hybrid DFT (HSE06) run on SbPS₄ (antimony thiophosphate) (space group No. 2) finished: calculated smallest direct band-gap energy E_g,dir = 2.75 eV
DFT (r2SCAN) run on NiY₂Zn₁₆ (space group No. 160) finished: magnetization M = 0.00 Bohr magnetons per atom
DFT (r2SCAN) run on BGe₃V₅ (space group No. 193) finished: E_f = -0.50 eV atom⁻¹
DFT (r2SCAN) run on AlO₆Ru₂ (space group No. 150) (remark: the magnetic order is undecided) finished: maximum local magnetic moment = 1.23 μ_B, saturation magnetization = 0.00 T, Fermi-level spin polarization magnitude = 0.00 %, energetic preference for ferromagnetism over the lowest-lying alternative ordering = -123 meV per magnetic atom
a test of r2SCAN's magnetic order (no splitting calculated) run on O₂SnV (space group No. 12) (remark: not an altermagnet) finished: HSE06-calculated average altermagnetic (AM) splitting of opposite-spin bands = 0.000 eV
r2SCAN+rVV10 run on CuScSe₂(201) slab (space group No. 12) finished: surface energy per unit area = 0.50 J m⁻²
r2SCAN+rVV10 run on Fe₅Ge₂(0001) slab (space group No. 166) finished: surface energy per unit area = 1.82 J m⁻²
DFT (r2SCAN) run on Ba₂MnS₃ (space group No. 62) finished: shear modulus μ = 26 GPa, Young's modulus of elasticity = 66 GPa
hybrid DFT (HSE06) run on Zn2Sn2SbP3 (space group C2) finished: magnetization M = 0.00 Bohr magnetons per atom
DFT (r2SCAN) run on Cd₂OTe (space group No. 122) finished: bulk modulus B_0 = 66 GPa
isotropic Eliashberg theory in r2SCAN run on Si₂Ti₃ (space group No. 127) finished: r2SCAN superconducting transition temperature from isotropic Eliashberg theory = 0.0 K
AFQMC on cohesion (with the RPA's size correction) run on rhombohedral aluminium carbide (space group No. 166) finished: E_coh (AFQMC) = 5.51 eV atom⁻¹, fraction of the cohesive energy due to electron correlation = 32 %
DFT (r2SCAN) run on Dy₄HgS₂(131) slab (space group No. 63) finished: surface energy per unit area = 1.05 J m⁻²
r2SCAN+DMFT at 600 K with a fixed double counting run on Heusler Co2FeGe (space group Fm-3m) finished: magnetic-ion contribution to the states at the poorer edge of the DMFT gap (0 if there is no gap or a wide band sets it) = 0.00 %, average long-lived magnetic moment of the Fe atoms from DMFT = 2.56 μ_B
DFT (r2SCAN) run on hexagonal iron germanide(101̄0) slab finished: electron work function = 4.55 eV
hybrid DFT (HSE06) run on defect chalcopyrite magnesium gallium selenide finished: calculated electronic band gap = 2.91 eV; vs experiment: band gap = 2.96 eV (defect chalcopyrite-like, tetragonal, powder, 300 K, UV-Vis-NIR diffuse reflectance)
r2SCAN+DMFT at 600 K with a fixed double counting, paramagnetic run on IrMn (space group No. 187), double counting: fixed, bands: r2scan, kelvin: 600 finished: gap in the paramagnetic DMFT spectral function = 0.0 eV, largest PM-state long-lived site magnetic moment along one axis calculated with DMFT = 1.95 μ_B, largest DMFT instantaneous local moment m_inst along the spin quantisation axis = 2.80 μ_B
DFT (r2SCAN) run on BBaF₃O (space group No. 14) finished: V/N = 13.0 A^3/atom; vs experiment: volume = 12.93 Å³/atom (296 K, diffraction)
DFT (r2SCAN) run on L21 GeRu₂Ti finished: calculated smallest direct band-gap energy E_g,dir = 0.39 eV, calculated SOC-corrected band gap = 0.06 eV
DFT (r2SCAN) run on ZrNiIr (space group P63/mmc) finished: V/N = 15.0 A^3/atom
HSE06 with spin-orbit coupling run on Rb2CuTaSe4 (space group Fddd) finished: calculated electronic band gap = 2.86 eV
DFT (r2SCAN) run on Fe15GaGe4 (space group R-3m) finished: volumetric mass density = 8.32 g/cm^3, energy above the lowest-energy combination of other phases = 65 meV atom⁻¹, atomisation energy per atom = 4.44 eV atom⁻¹, N(E_F) = 0.77 per eV per atom
r2SCAN+U run on MgW2O6 (space group Pmn21) finished: volumetric mass density = 7.78 g/cm^3, energy above the lowest-energy combination of other phases = 133 meV atom⁻¹
DFT (r2SCAN) run on Al₆FeRh₅ (space group No. 71) finished: volumetric mass density = 7.85 g/cm^3, energy above the lowest-energy combination of other phases = 2 meV atom⁻¹, atomisation energy per atom = 5.46 eV atom⁻¹, N(E_F) = 0.18 per eV per atom
r2SCAN+DMFT at 600 K run on Cs₂F₈Ni₃ (space group No. 12) finished: magnetic-ion contribution to the states at the poorer edge of that gap = 75 %
r2SCAN+rVV10 run on Ag₂F₇Sn (space group No. 15), metal: Li, role: cathode finished: average potential for lithium uptake down to 1.5 V = 3.52 V, gravimetric Li capacity (1.5 V lower cut-off) = 401 mAh/g, relative volume change upon reaction with lithium down to 1.5 V = 37 %
r2SCAN+DMFT at 600 K with a fixed double counting, paramagnetic run on CoMn (space group No. 221) finished: gap in the paramagnetic DMFT spectral function = 0.0 eV, largest DMFT instantaneous local moment m_inst along the spin quantisation axis = 3.37 μ_B, DMFT local moment m_loc on long timescales = 3.10 μ_B
r2SCAN+rVV10 run on CuCdAlTe3 (space group Cm) finished: V/N = 29.4 A^3/atom
r2SCAN+rVV10 run on Sr2OTe (space group P4/nmm) finished: magnetization M = 0.00 Bohr magnetons per atom
r2SCANh run on Ni₄O₈Sr (space group No. 166) finished: V/N = 12.6 A^3/atom
DFT (r2SCAN) run on Au₂Pd₇Ta₃(116) slab (space group No. 139) finished: electron work function = 4.85 eV
hybrid DFT (HSE06) run on Ag2CdSiTe4 (space group I-42m) finished: E_f = -0.28 eV atom⁻¹